We ran PBEsol on a (100)-oriented Ba2HfS2Se2 surface (I4/mmm, No. 139) (12.3 Å thick film) and found that its theoretical band-gap energy is 0.69 eV.
When PPdPtTe3 (C2/m, No. 12) is calculated with r2SCAN-L, the theoretical band-gap energy is 0.00 eV.
When InN3SiZn (Cc, No. 9) is calculated with r2SCAN, the theoretical band-gap energy is 1.99 eV.
We ran HSE06 on Ti4Ru8SnGe3 (Pm-3m) and found that its theoretical band-gap energy is 0.77 eV.
We ran LDA on a (100)-oriented Co2NbSb2Sc surface (Pmn2_1, No. 31) (10.5 Å thick film) (remark: doubtful: the gap is so narrow that the bands may be crossed or inverted) and found that its theoretical band-gap energy is 0.04 eV.
We ran HISS on a (010)-oriented Ba2GaMg2 surface (C2/c, No. 15) (11.1 Å thick film) and found that its theoretical band-gap energy is 0.00 eV.
We ran HISS on a (110)-oriented MnNi2Zn surface (Fm-3m, No. 225) (8.0 Å thick film) and found that its theoretical band-gap energy is 0.00 eV.
We ran HSE06 on a (100) thin film of AgFe2Pd8 (roughly 13 angstroms thick, using the ordered phase's crystallographic axes, outermost iron atoms replaced by ruthenium) and found that its theoretical band-gap energy is 0.00 eV.
We ran r2SCAN+D3(BJ) on a (110)-oriented C54 titanium disilicide surface (Fddd, No. 70) (4.1 Å thick film) and found that its theoretical band-gap energy is 0.00 eV. Experiment gives bulk TiSi2 (Fddd) a band gap of 0 eV (a metal, no gap).
We ran HSE06 on a (110) thin film of InNbZr2 (with a thickness of about 12 Å) and found that its theoretical band-gap energy is 0.00 eV.
We ran HSE06 on Al8Mo3 (C2/m, No. 12) (remark: doubtful) and found that its theoretical band-gap energy is 0.28 eV.
We ran HSE06 on a (100)-oriented Au3Cu2Pd3 surface (Immm, No. 71) (5.9 Å thick film) and found that its theoretical band-gap energy is 0.00 eV.
When Hf2S3SnTe5Ti (Pm, No. 6) is calculated with HSEsol, the theoretical band-gap energy is 0.00 eV.
When a (001) film of SrIrIn2 (about 8 Å thick, with Cd for the outermost In) is calculated with HSEsol, the theoretical band-gap energy is 0.00 eV.
When a (110)-oriented AgCaLaMg surface (P4mm, No. 99) (5.3 Å thick film) is calculated with mBEEF, the theoretical band-gap energy is 0.00 eV.
When the (001) surface of NbIr (P21/m) (14.6 Å film) is calculated with PBEsol, the theoretical band-gap energy is 0.00 eV. As measured, bulk NbIr (phase not stated) has a band gap of 0 eV (a metal, no gap).
When a (100)-oriented silver indium sulfide surface (Pmn2_1, No. 31) (6.2 Å thick film) is calculated with r2SCAN+D4, the theoretical band-gap energy is 1.60 eV. As measured, bulk AgInS2 (phase not stated) has a band gap of 1.9 eV.
We ran r2SCAN on Hf3Lu4O12 (P-1, No. 2) and found that its theoretical band-gap energy is 5.04 eV.
We ran HISS on V6AlFeN2 (Amm2) and found that its theoretical band-gap energy is 0.00 eV.
When a (100)-oriented Cd2HgS2Te surface (Imm2, No. 44) (12.9 Å thick film) is calculated with HSE06, the theoretical band-gap energy is 1.87 eV.
We ran rev-vdW-DF2 on Al2Te5 (Cmc21) and found that its theoretical band-gap energy is 0.99 eV.
We ran HSE12s on a (100)-oriented FePt4 surface (I4/m, No. 87) (9.2 Å thick film) and found that its theoretical band-gap energy is 0.00 eV.
We ran r2SCAN on a (110)-oriented AgCuInSc surface (F-43m, No. 216) (11.5 Å thick film) and found that its theoretical band-gap energy is 0.00 eV.
When NiV2W (P4/mmm, No. 123) is calculated with HSE12, the theoretical band-gap energy is 0.00 eV.